Computed values

DFT (r2SCAN) predicts that Pt2CoNiSi8 (No. 160) (remark: doubtful: it includes the strain energy of another functional's geometry) has a formation energy of -0.40 eV per atom.
DFT (PBE) predicts that CaZrCo5Ni5 (Cmm2) (remark: doubtful: it includes the strain energy of another functional's geometry) has a formation energy of -0.02 eV per atom.
PET-OMat-S (machine-learned potential) predicts that B2NSb (No. 160) has a formation energy of 0.75 eV per atom.
PW91 gives rutile hafnium oxide (No. 136) (remark: doubtful: it includes the strain energy of another functional's geometry) a formation energy of -3.49 eV per atom. Measurements on HfO2 (P21/c) find a formation enthalpy of -1145 kJ/mol, or -3.955 eV/atom (298 K, Barin thermochemical tables).
rSCAN predicts that VN (vanadium nitride) (No. 129) has a formation energy of -1.20 eV per atom. Measurements on VN (face centred cubic, Fm-3m) find a formation enthalpy of -218 kJ/mol.
DFT (PBE) gives WMoSi4 (P2) (remark: doubtful: it includes the strain energy of another functional's geometry) a formation energy of -0.37 eV per atom.
PBE+U gives Sr2WCrO6 (No. 69) a formation energy of -2.76 eV per atom.
WC gives NaCuH2S2 (No. 49) (remark: doubtful: it relaxed to a cell whose proportions differ from the given one's by over 8%) a formation energy of -0.47 eV per atom.
DFT (PBE) predicts that In2O3 (indium oxide) (No. 164) (remark: doubtful: it includes the strain energy of another functional's geometry) has a formation energy of -1.41 eV per atom. In the lab, In2O3 (Ia-3) shows a formation enthalpy of -925.8 kJ/mol (298 K, Kubaschewski thermochemical tables).
DFT-LDA predicts that Tl2VCS (No. 187) (ferromagnetic configuration) has a formation energy of 0.28 eV per atom.
DFT (PBE) predicts that ZrHfO4 (No. 115) (remark: doubtful: it includes the strain energy of another functional's geometry) has a formation energy of -3.48 eV per atom.
DFT-LDA gives HfWO5 (No. 107) (remark: doubtful: it includes the strain energy of another functional's geometry) a formation energy of -2.85 eV per atom.
WC predicts that AlB2-type MgB2 (P6/mmm) has a formation energy of -0.14 eV per atom. Measurements on MgB2 (P6/mmm) find a formation enthalpy of -0.178 eV/atom (calorimetry).
DFT (PBE) gives HfW3C2N2 (No. 25) (remark: doubtful: it includes the strain energy of another functional's geometry) a formation energy of -0.34 eV per atom.
PET-OMAD-S (machine-learned potential) predicts that Ta4Ge3 (No. 160) has a formation energy of -0.01 eV per atom.
PBE+D3 gives Ag2CuSn (Pmn21) (remark: doubtful: it includes the strain energy of another functional's geometry) a formation energy of -0.04 eV per atom.